First-principles data

r2SCAN+rVV10 run on RhF3 (R-3c) finished: cell volume per atom = 11.4 Å³ per atom; vs observed: volume = 11.64 Å³/atom (diffraction)
DFT-r2SCAN run on LiRuGa2 (Fm-3m) finished: cell volume per atom = 13.5 Å³ per atom; vs observed: volume = 14.03 Å³/atom (diffraction)
r2SCAN+rVV10 run on cubic Rb9I7 (No. 225) finished: net magnetization = 0.00 μB/atom
DFT-r2SCAN run on monoclinic NbRbCl6 (No. 15), Zr incorporated on the Nb sublattice finished: defect luminescence FWHM at room temperature = 0.71 eV, defect electron-phonon coupling strength (Huang-Rhys S) = 66.2
DFT-r2SCAN run on cubic ZnCu2Zr (No. 225), (211) surface finished: work function φ = 4.05 eV
r2SCAN+rVV10 run on titanium dioxide-II finished: cell volume per atom = 10.2 Å³ per atom; vs observed: TiO2 (P42/mnm): volume = 10.39 Å³/atom (300 K, diffraction)
r2SCAN+rVV10 run on ScAl2Te4 (R-3m) finished: ΔH_f = -0.75 eV atom⁻¹
DFT-r2SCAN run on orthorhombic MnBa2H7 (No. 44) finished: mass density = 4.23 g/cm3, ΔE vs. competing phases = 19 meV per atom, cohesive energy = 2.78 eV atom⁻¹
DFT-PBE run on trigonal PaO2F (No. 164), (0001) surface, alternative termination (remark: may be polar) finished: surface energy = 1.44 J/m2
DFT-r2SCAN run on rhombohedral GdKO2 (No. 166) finished: ⟨γ⟩_Wulff = 0.64 J/m2, relative area of the most exposed facet family in the Wulff construction = 86 %, equilibrium morphology flatness = 1.07, elongation of the equilibrium crystal shape = 1, sphericity (Wulff construction) = 0.84, nanoparticle formation energy (size 5 nm) = -2.821 eV atom⁻¹
VASP (PBEsol) run on InP with 2×10¹⁶ cm⁻³ Mg at +0.2% strain finished: E_B = 33.0 meV, root mean square (RMS) radius = 3.23 nm, freeze-out temperature = 96.0 K
r2SCAN+rVV10 run on monoclinic TiRh3Te6 (No. 12) (remark: the magnetic order is undecided) finished: net magnetization = 0.14 μB/atom